[r2SCAN] Sc2Hf3Ir3Cu2Sn2Sb3 [Imm2]: formation energy = -0.8 eV atom⁻¹
[r2SCAN] Ge4 Si1 Zr4 [Pmmn]: formation energy = -0.8 eV atom⁻¹
[r2SCAN] O4 Pb1 Si1 [I41/amd]: formation energy = -1.9 eV atom⁻¹
[r2SCAN] Bi6 La12 Ni1 Se5 [C2/m]: formation energy = -1.6 eV atom⁻¹
[r2SCANh] Be3 N3 Sc1 [P63/mmc]: formation energy = -1.4 eV atom⁻¹
[PBEsol] Pt8 Sb1 Si7 Ti8 [F-43m]: formation energy = -0.9 eV atom⁻¹
[HSE06] Al6 La4 O15 [C2/c]: formation energy = -3.3 eV atom⁻¹
[r2SCAN] Si2 Y3 [P4/mbm]: formation energy = -0.8 eV atom⁻¹
[r2SCAN] Bi6 Ca1 O20 P4 [P-1]: formation energy = -2.1 eV atom⁻¹
[r2SCAN] Pd1 Pt1 Ru8 [R3m]: formation energy = 0.0 eV atom⁻¹
[r2SCAN+rVV10] Bi1 Cd1 Li1 [F-43m]: formation energy = -0.3 eV atom⁻¹
[r2SCAN+rVV10] Cs2 Hg1 S4 Sn1 [P2/c]: formation energy = -0.9 eV atom⁻¹
[r2SCAN] Li6Cu7 [R-3m]: formation energy = 0.0 eV atom⁻¹
[r2SCAN] Be1 Br3 Ga1 [P21/c]: formation energy = -0.9 eV atom⁻¹
[r2SCAN] tungsten trioxide (WO3) [P212121]: formation energy = -2.3 eV atom⁻¹; vs experiment: WO3 (P21/c): formation enthalpy = -842.9 kJ/mol
[r2SCAN] As8 Tc1 W3 [C2/m]: formation energy = -0.1 eV atom⁻¹